Simulation summary

cesium hexabromotungstate(V) (space group R3̄m, #166), (0001) in-plane biaxial strain of +1.5%
functional: DFT-r2SCAN
lattice constant a: 10.40 Å
lattice constant c: 9.190 Å
density: 4.610 g/cm³
mean distance to the nearest neighbour: 2.651 Å
shortest distance from W to its first shell of neighbours: 2.493 Å
longest distance from W to its first shell of neighbours: 2.493 Å

YZrCu₂Al₂ (space group P6̄m2, #187)
functional: DFT-r2SCAN
formation energy: -0.4 eV/atom

NiPd₂Sn (space group P4/mmm, #123)
functional: DFT-r2SCAN
longitudinal speed of sound in a polycrystal: 4.942 km/s
transverse speed of sound in a polycrystal: 2.516 km/s
elastic Debye temperature: 340.3 K

RhNiZn2 (space group Fm-3m)
functional: LDA (VWN)
density of states within about 0.2 eV of the Fermi level: 0.348 states/eV per atom
mean Fermi velocity: 5.469 10⁵ m/s

Pd6CuAu2Zn3 (space group Cmmm), at 20 GPa
functional: HSEsol
computed band gap: 0.0 eV

LaRhP (space group I4₁md, #109)
functional: HSE12s
volume: 20 Å³/atom

MgRh2Al (space group P4/mmm)
functional: DFT-r2SCAN
density of states within about 0.2 eV of the Fermi level: 0.282 states/eV per atom
mean Fermi velocity: 7.746 10⁵ m/s
shear modulus (Hill average): 100.2 GPa
Young's modulus (Hill average): 252.2 GPa
elastic constant C11: 313.2 GPa
elastic constant C12: 98.66 GPa

SrCuO₆I (space group P312, #149)
functional: HISS
elastic constant C44: 45.94 GPa
largest spin moment on one atom: 1.154 μB
Poisson's ratio (Hill average): 0.285
longitudinal speed of sound in a polycrystal: 5.885 km/s
transverse speed of sound in a polycrystal: 3.226 km/s
elastic Debye temperature: 451.8 K

Sc₂AsSe (space group R3̄m, #166)
functional: TM
density of states within about 0.2 eV of the Fermi level: 0.405 states/eV per atom
mean Fermi velocity: 5.780 10⁵ m/s

Li₂Al (space group Cmmm, #65)
functional: DFT-r2SCAN
density: 1.383 g/cm³
mean distance to the nearest neighbour: 2.711 Å
lattice constant a: 4.475 Å
lattice constant b: 9.482 Å
lattice constant c: 4.626 Å
mean distance from the Li site to its 12 nearest neighbours: 2.910 Å

MgAg₂SnSe₄ (space group I4̄2m, #121)
functional: DFT-PBEsol
shear modulus (Hill average): 12.72 GPa
Young's modulus (Hill average): 35.27 GPa
elastic constant C11: 59.97 GPa
elastic constant C12: 47.67 GPa
elastic constant C13: 46.36 GPa
elastic constant C33: 63.84 GPa

Au₂AgGa (space group I4/mmm, #139)
functional: DFT-HSE06
computed band gap: 0.0 eV

Be2CuGaSe4 (space group I-42m)
functional: MACE-MPA-0+D3(BJ) (machine-learned potential)
lowest optical phonon at the zone centre (negative if imaginary): 90.64 cm⁻¹

VMnIrNi (space group Pmmm), -2% uniaxial strain along [100]
functional: DFT-r2SCAN
remark: doubtful
lowest optical phonon at the zone centre (negative if imaginary): 158.5 cm⁻¹

K₅H₄F (space group R3̄m, #166), applied [0001]–[112̄0] shear of +3.6%
functional: DFT-PBEsol
lowest optical phonon at the zone centre (negative if imaginary): 48.29 cm⁻¹

LiAgGa₂Te₄ (space group I4̄, #82), +1.2% strain applied along the [110] axis
functional: DFT-PBEsol
energy relative to the unstrained cell: 0.525 meV/atom
uniaxial stress, positive in tension: 0.473 GPa

SrV2O6 (space group C2/m), +0.8% biaxial strain in the (010) plane
functional: r²SCAN+D3(BJ)
volume: 13 Å³/atom
measured: unstrained SrV2O6 (Pnma): volume = 12.49 Å³/atom (diffraction)

TiZn₂Si (space group P4/mmm, #123), (001) in-plane biaxial strain of -1%
functional: HSEsol
density of states within about 0.2 eV of the Fermi level: 0.203 states/eV per atom
mean Fermi velocity: 8.627 10⁵ m/s
energy relative to the unstrained cell: 2.705 meV/atom
mean in-plane stress, positive in tension: -3.211 GPa

Au3TaSe2Te2 (space group Cmm2)
functional: DFT-HSE06
computed smallest direct gap: 2.037 eV
hole mass (harmonic mean over directions): 0.350 m_e

Pt₂CuAl (space group P4/mmm, #123)
functional: DFT-PBEsol
remark: without LO-TO splitting
highest zone-center phonon frequency: 265 cm-1

RbLaPbF₆ (space group P3, #143), in the unit cell of CsLaPbF₆
functional: DFT-HSE06
computed smallest direct gap: 6.526 eV

ReSi (space group P213)
functional: DFT-PBEsol
formation energy: -0.4 eV/atom
measured: formation enthalpy = -0.273 eV/atom (298 K)

Nb9FeRu2 (space group C2/m)
functional: DFT-PBEsol
computed band gap: 0.0 eV

Sr₃Al₂SnGe (space group Imm2, #44)
functional: DFT-r2SCAN
computed band gap: 0.0 eV